Calculated properties

Crystal, Symmetry, Case, Functional, Remark, Result, experiment
Hf3TiSSe7, -, sheet, PBE, -, ionization potential 5.5 eV, -
SnNbS₄, -, "two-dimensional crystal, +0.75% uniaxial strain in its plane, at right angles to a shortest lattice vector", PBE, -, electronic DOS in a window of about ±0.2 eV centered on the Fermi energy 0.454 states/eV per atom, -
WSSe, R3m, -, LAK, -, computed Eg^dir 1.924 eV, "WSSe (alloy, P63/mmc): optical gap = 1.77 eV (1 layer, micro-photoluminescence peak)"
CuBiSeO, "P4/nmm, tetragonal", -, r2SCAN, -, electron effective mass m* 0.20 mₑ, -
HfZrO4, R-3m, at 6 GPa, r2SCAN, -, harmonic mean of the directional hole effective masses 0.706 mₑ, -
Ni₃CoSi₈, "C2/m, monoclinic", -1% biaxial strain in the (100) plane, CHGNet 0.3.0 (machine-learned potential), -, E_strained − E_unstrained 0.984 meV per atom; average in-plane stress (σxx + σyy)/2 (tensile > 0) -1.087 GPa, -
BeCd₂SSe₂, "I-4m2, tetragonal", -, SevenNet-l3i5 (machine-learned potential), without LO-TO splitting, ω_max(Γ) 477 cm^-1, -
SnMgS₂, -, "two-dimensional crystal, +1% uniaxial strain along a shortest lattice vector", PBE+rVV10L, doubtful, CBM depth below vacuum 4.6 eV, -